Computed values

crystal; space group; case; method; remark; result; observed
Mg3Ga2Si3N8; P-4; neutral Mg-site vacancy (site 2 of 2), 32-atom cell, from the pure elements; PET-OMat-S (machine-learned potential); -; formation energy E_f 5.74 eV; -
YCuSe2; P3m1; neutral Se vacancy (4-fold site), 36-atom cell; r²SCAN; -; computed width of the largest electronic gap close to E_F 1.513 eV; -
Hf2Zr2SO5; P1; -; PBEsol; doubtful: the cell and its end members may not have kept one structure; E_mix (ref. HfZrS3 and HfZrO3, both C2/m) 22.46 meV/atom; -
BaFe2Al9; P6/mmm; neutral B interstitial, 24-atom cell; PBEsol; -; DOS within ~0.4 eV of E_F 0.353 states/eV per atom; -
Ni2Ge; P63/mmc; Ni-site Pd (11-fold site), 1 in 24; r²SCAN-L; doubtful: it includes the strain energy of another functional's geometry; energy of substitution 0.32 eV; -
MoRu3Ge4; R3; -; LAK; doubtful: it includes the strain energy of another functional's geometry; E_mix (ref. RuGe and MoGe, both P213) 36.76 meV/atom; -
LiBa4B3N6; Im-3m; -; PBEsol; -; formation energy -1.08 eV atom⁻¹; -
wolframite-type GaTaO4; -; Ta-site Rh, 1 in 4; HSE06; -; "computed width of the largest electronic gap close to E_F 1.832 eV; computed highest occupied to lowest unoccupied eigenvalue gap 1.409 eV; net spin magnetic moment per cell 2 μB; largest single-site spin moment (m_max) 0.837 μB"; undoped GaTaO4 (P2/c): band gap = 4.61 eV (powder, diffuse reflectance)
Sc3Te4; Pbam; Te-site S (4-fold site), 1 in 16; LDA; -; DOS within ~0.4 eV of E_F 0.436 states/eV per atom; -
Lu4Sc2IrO12; P1; -; HISS; doubtful; reciprocal of the direction-averaged inverse hole effective mass 1.946 mₑ; -
SrCaAu4Al2; C2/m; -; PET-OMat-S (machine-learned potential); -; atomic volume 23.2 Å^3/atom; -
GdPtSi; I41md; (1 1 0) slab, 5.8 Å film; r²SCAN; doubtful: it includes the strain energy of another functional's geometry; surface formation energy 1.41 J m⁻²; -
NiCu2; P-3m1; neutral Cu-on-Ni antisite, 27-atom cell; r²SCAN+rVV10; -; "DOS within ~0.4 eV of E_F 0.578 states/eV per atom; spin polarisation in the vicinity of the Fermi level -29.57 %; largest single-site spin moment (m_max) 0.377 μB"; -
NbRh3; Pm-3m; -; r²SCAN; -; DOS within ~0.4 eV of E_F 0.587 states/eV per atom; -
Ti5Nb3N8; P-1; Nb-site vanadium (site 1 of 2), 1 in 6; r²SCAN; -; "lattice constant a 3.028 angstrom; lattice parameter b 5.257 angstrom; c lattice constant 10.08 angstrom; average of the 6 shortest interatomic distances from the doping site 2.119 angstrom; change in cell volume per atom -1.041 %"; -
Ba2AgCu; P21/m; -; r²SCAN+rVV10; -; DOS within ~0.2 eV of E_F 0.740 states/eV per atom; -